Q: What does HSEsol give for CdAlAsSe in R3m (on the lattice of ZnAlAsSe)?
A: The computed bandgap is 2.53 eV.

Q: What does DSH give for ordered Rb0.5Na0.5Mg0.25Zn0.75As in Fmm2 (at 4.5 GPa)?
A: The computed bandgap is 1.47 eV.

Q: What does MVS give for Ta5Pt in Cmmm?
A: The computed bandgap is 0.00 eV.

Task: estimate the SOGGA result for ErTeF in P4/nmm.
Answer: computed bandgap 0.00 eV

Task: estimate the vdW-DF-cx result for tetragonal zircon bismuth vanadium tetraoxide (+2.25% biaxial strain in the (001) plane).
Answer: computed bandgap 2.91 eV

Task: estimate the r2SCAN meta-GGA result for MnPd7 in Fm-3m (remark: not the ground state).
Answer: computed bandgap 0.00 eV

Task: estimate the optPBE-vdW result for ordered Mg0.5Zn0.5Te in P3m1.
Answer: computed bandgap 1.18 eV

Q: What does HSE06 hybrid DFT give for BaAg2As4 in Fddd (remark: doubtful)?
A: The computed bandgap is 0.23 eV.

Q: What does HSE06 hybrid DFT give for InGaAlN3 in P3m1?
A: The computed bandgap is 1.98 eV.

Q: What does HSE06 hybrid DFT give for ordered Mg0.25Cd0.75S in C2/m (on the lattice of MgCd3Se4)?
A: The computed bandgap is 1.79 eV.

Q: What does HSEsol give for TaTi3Mo4 in Pmm2 (on the lattice of TaW3Mo4)?
A: The computed bandgap is 0.00 eV.

Q: What does DSH give for KYS2 in P-3m1 (on the lattice of KBiS2)?
A: The computed bandgap is 4.35 eV.
As measured, KYS2 (R-3m) has a band gap of 4.01 eV (doped, band edge in photoluminescence excitation).

Task: estimate the r²SCAN+SOC result for ordered Cs1.5Rb0.5SbF5 in Amm2.
Answer: computed bandgap 5.30 eV

Task: estimate the HISS result for ordered In0.25Ga0.75As in R3m.
Answer: computed bandgap 1.10 eV
Measurements on In0.25Ga0.75As (alloy, F-43m) find a band gap of 1.18 eV (film, strained on GaAs, optical measurement).

Q: What does QSGW give for HfRuIrAl in F-43m (+1% uniaxial strain along [111])?
A: The computed bandgap is 0.29 eV.

Q: What does HSE06 hybrid DFT give for GeSiO4 in Cmmm (-0.8% biaxial strain in the (010) plane)?
A: The computed bandgap is 5.48 eV.

Q: What does HSE06 hybrid DFT give for YAlF6 in Fm-3m (-3% biaxial strain in the (001) plane)?
A: The computed bandgap is 9.69 eV.

Task: estimate the DD-RSH-CAM result for InAsS3Se in P1.
Answer: computed bandgap 3.16 eV

Task: estimate the r²SCAN+D3(BJ) result for BiSb3Te6 in Cm.
Answer: computed bandgap 0.52 eV
In experiments on BiSb3Te6 (alloy, R-3m), the band gap is 0.17 eV (FTIR absorption edge).

Q: What does DFT (PBEsol) give for MgNiAgIn in F-43m?
A: The computed bandgap is 0.00 eV.

Q: What does DFT (PBEsol) give for MgGeP2 in P-4m2?
A: The computed bandgap is 0.21 eV.
Measurements on MgGeP2 (sphalerite, F-43m) find a band gap of 2.0 eV.

Q: What does HISS give for B6P2AsSb3 in P3m1?
A: The computed bandgap is 0.91 eV.

Q: What does r²SCAN+rVV10 give for Sc3FeO in Pm-3m?
A: The computed bandgap is 0.00 eV.

Q: What does HSE06 hybrid DFT give for C14 Be2V in P63/mmc?
A: The computed bandgap is 0.00 eV.